Simulation summary

Crystal & Space group & Case & Functional & Remark & ω_max(Γ) [cm⁻¹] & experiment \\
\hline
SnGe4Si & Imm2 & at 1.5 GPa & DFT-r2SCAN & without LO-TO splitting & 385 & - \\
delafossite LaCuO2 & R-3m & - & DFT-PBEsol & without LO-TO splitting & 648 & highest zone-centre phonon = 652 cm⁻¹ (3-layer polytype, powder, Raman) \\
Sr2CaSbBr2Cl & P4/mmm & - & DFT-PBEsol & without LO-TO splitting & 196 & - \\
Sn3S2Se4 & P3m1 & +1% strain along [0001], no Poisson relaxation & HSE06+D3(BJ) & without LO-TO splitting & 338 & - \\
Ti4Ag3Hg & I4/mmm & - & MACE-MPA-0 (machine-learned potential) & without LO-TO splitting & 211 & - \\
In2Ga5N7 & I-4m2 & - & DFT-r2SCAN & without LO-TO splitting & 688 & - \\
Ga4PSb3 & Cm & -2.4% biaxial strain in the (001) plane & DFT-r2SCAN & without LO-TO splitting & 334 & - \\
Ti3Mo2Si2C7 & R3m & -0.75% biaxial strain in the (0001) plane & DFT-PBEsol & without LO-TO splitting & 800 & - \\
Cs2Ag2TiSe4 & C222 & - & DFT-PBEsol & without LO-TO splitting & 325 & - \\
ScNi4Cu & F-43m & - & HISS & without LO-TO splitting & 397 & - \\
VTiSiC3 & P3m1 & - & MACE-MPA-0 (machine-learned potential) & without LO-TO splitting & 663 & - \\
Hf2N2S & I4/mmm & - & PET-OMAD-S (machine-learned potential) & without LO-TO splitting & 647 & - \\
WMoIrCo & Pmmm & (001) in-plane biaxial strain of -1.2% & DFT-r2SCAN & without LO-TO splitting & 239 & - \\
CdHgZn3Se5 & R3m & - & Stillinger-Weber (force field) & without LO-TO splitting & 324 & - \\
CaLa2Cd3 & P4/mmm & on the lattice of CaLa2Zn3 & DFT-HSE06 & without LO-TO splitting & 186 & - \\
Cd4ZnGa & P4/mmm & - & SevenNet-0 (machine-learned potential) & without LO-TO splitting & 127 & - \\